When CuGaSeTe (I212121) is calculated with MS2, the theoretical bandgap energy is 0.47 eV. Measurements on CuGaSeTe (I-42d) find a band gap of 1.5 eV (film, optical transmittance and reflectance).
We ran MACE-MPA-0 (machine-learned potential) on PdAuSn₈ (C222, no. 21) (-0.8% [010] uniaxial strain) and found that its strain energy is 0.212 meV/atom and its tension-positive uniaxial stress is -0.337 GPa.
We ran LAK on Y₃Pd₄ (R3̄, no. 148) (+1.5% [0001] uniaxial strain) and found that its DOS within ~0.4 eV of EF is 0.496 states/eV per atom.
We ran rVV10 on PtTiMo₂Te₈ (Pmm2, no. 25) and found that its density ρ is 7.457 g/cm^3, its average nearest-neighbor distance is 2.771 Å, its lattice constant a is 3.669 Å, its unit cell dimension b is 13.64 Å, its c is 6.477 Å and its avg. NN distance at the Pt site (6 neighbors) is 2.811 Å.
We ran PBEsol on ordered AgTa₀.₅Nb₀.₅O₃ (R3, no. 146) (ε_biax = +2.4% in the (0001) plane) and found that its strain along the (0001) plane normal is -2.572 %.
When LaCr₂BO₆ (R32, no. 155) is calculated with PBE+U (remark: not the ground state; doubtful), the average electron effective mass is 2.61 mₑ.
We ran rSCAN on CrTaC₂ (P4/mmm, no. 123) and found that its volume is 10.3 Å^3/atom.
We ran GW (G₀W₀@PBE) on bulk Janus 3R-MoSSe (ε_biax = -1% in the (0001) plane) and found that its theoretical Eg^dir is 2.284 eV.
When Ga₃Al₃NAs₅ (Pm, no. 6) (-1.2% [001] uniaxial strain) is calculated with PBEsol, the largest Al–ligand distance in the first coordination shell is 2.411 Å and the mean transverse strain ε_trans is 0.338 %.
We ran PBEsol on ordered Sn₀.₅Ge₀.₂₅Si₀.₂₅ (P4̄m2, no. 115) (ε_biax = -1.5% in the (001) plane) and found that its wavenumber of the lowest-lying optical phonon at the Brillouin zone centre (negative if imaginary) is 56.98 cm^-1.
We ran PBE+U on SrFeNiO4 (Cm) and found that its magnetic moment per atom is 0.00 μ_B/atom.
When PdNi₆ (Immm, no. 71) (ε_biax = +1.6% in the (010) plane) is calculated with PET-OMat-S (machine-learned potential), the volume is 11.6 Å^3/atom.
When AuAg₂Cu₃ (Fmm2, no. 42) is calculated with PBE, the volume is 16.2 Å^3/atom.
When HfTaSiGe (Pmmm) is calculated with rSCAN, the theoretical bandgap energy is 0.00 eV.
When Ru₂Si (P6₃/mmc, no. 194) (at 3 GPa) is calculated with LDA, the magnetic moment per atom is 0.00 μ_B/atom.
We ran GW (G₀W₀@PBE) on MoO₃ (molybdic oxide) (Cmcm, no. 63) and found that its theoretical bandgap energy is 0.63 eV. In the lab, MoO3 (Pnma) shows a band gap of 2.9 eV.